Computed values

Crystal & Symmetry & Case & Theory & Remark & Result & expt. \\
\hline
orthorhombic NiGe & Pnma & +0.8% biaxial strain in the (010) plane & MACE-MPA-0 (machine-learned potential) & - & volume 13.8 A^3/atom & unstrained NiGe (Pnma): volume = 13.40 Å³/atom (diffraction) \\
L12 TaCo3 & Pm-3m & +1.6% biaxial strain in the (111) plane & mBEEF & - & calculated E_gap 0.00 eV & - \\
ScTiIrGa & P4mm & - & r²SCAN & - & ab-plane ρ × λ 17.42 10⁻¹⁶ Ω m²; c-axis resistivity–mean free path product 8.062 10⁻¹⁶ Ω m² & - \\
LaMnAsO6 & P312, No. 149 & at the lattice parameters of LaMnSbO6 & r²SCAN & - & total magnetic moment per atom 0.33 μ_B/atom & - \\
L12 Fe3Ga & - & under +4.5% shear between [001] and [110] & PBEsol & - & total magnetic moment per atom 1.71 μ_B/atom & - \\
B4AsP3 & Cm, No. 8 & - & PBEsol & - & orientationally averaged effective hole mass (harmonic average) 0.348 m_e; G_H 153.8 GPa; Hill-averaged Young's modulus 350.7 GPa; Γ-point frequency of the computational cell's topmost phonon branch 784.4 cm^-1; energy relative to the composition-weighted average of BP and BAs in their P63mc forms 13.19 meV/atom; isotropic Poisson ratio (VRH) 0.140 & - \\
HgBe3Te4 & Amm2, No. 38 & - & CHGNet 0.3.0 (machine-learned potential) & - & volume 25.5 A^3/atom & - \\
BaPdGe3 & I4mm, No. 107 & uniaxially strained by -1% along [110] & optB88-vdW & - & density of states N(E) averaged over approximately E_F ± 0.2 eV 0.413 states/eV per atom; ΔE vs. the undeformed cell 0.643 meV/atom; longitudinal stress in uniaxial tension (+) or compression (−) -0.884 GPa & - \\
CaGe2Te3 & Immm, No. 71 & - & LDA & doubtful & average electron effective mass 0.11 m_e & - \\
K3BiSe4 & Cmmm, No. 65 & - & r²SCAN & without LO-TO splitting & highest optical phonon frequency at Γ 185 cm^-1 & - \\
Mo2PtNi & Pmm2, No. 25 & - & PBEsol & - & polycrystalline transverse sound velocity 3.089 km s⁻¹; θ_D from the mean sound velocity 427.4 K & - \\
NbOsP & F-43m, No. 216 & - & mTASK & - & orientationally averaged effective hole mass (harmonic average) 0.469 m_e & - \\
ScZrRhCu & F-43m, No. 216 & +1.5% (001) biaxial strain & PBEsol & - & volume 16.9 A^3/atom & - \\
MnHfH6 & R-3m, No. 166 & - & PBEsol & - & heat of formation -0.10 eV/atom & - \\
Ti2WNi & Fm-3m, No. 225 & - & PET-OMat-S (machine-learned potential) & - & isotropic aggregate V_P 5.219 km s⁻¹; polycrystalline transverse sound velocity 2.684 km s⁻¹; θ_D from the mean sound velocity 365.5 K & - \\
SrLaPd2 & P4/mmm, No. 123 & - & PBEsol & - & bulk modulus B_0 56 GPa & - \\
ordered Ge0.125Si0.875 & Cm, No. 8 & -2.4% (001) biaxial strain & PET-OMAD-S (machine-learned potential) & - & lowest zone-centre optic mode frequency (negative when imaginary) 75.26 cm^-1 & - \\
Ta4NbTiC3 & P3m1 & - & LDA & doubtful: the k-mesh, or the interpolation on it, may be too coarse & density of states N(E) averaged over approximately E_F ± 0.2 eV 0.471 states/eV per atom & - \\
FrCdCl3 & P63/mmc, No. 194 & - & r2SCAN+SOC & - & heat of formation -1.77 eV/atom & - \\
In3TeS2 & C2/m & - & DD-r2SCANH & - & calculated E_gap 1.85 eV & - \\
Mg3In & P63/mmc & - & r2SCAN-L & - & volume 21.9 A^3/atom & - \\
ordered InSBr0.5I0.5 & Pmm2, No. 25 & - & LDA & - & volume 26.7 A^3/atom & - \\
KPtF6 & R-3 & - & SevenNet-l3i5 (machine-learned potential) & - & second-order elastic constant C44 6.39 GPa; isotropic Poisson ratio (VRH) 0.289; isotropic aggregate V_P 2.323 km s⁻¹; polycrystalline transverse sound velocity 1.266 km s⁻¹; θ_D from the mean sound velocity 168.9 K & - \\
HfPdGa & P-6m2, No. 187 & - & SCAN+rVV10 & - & calculated E_gap 0.00 eV & - \\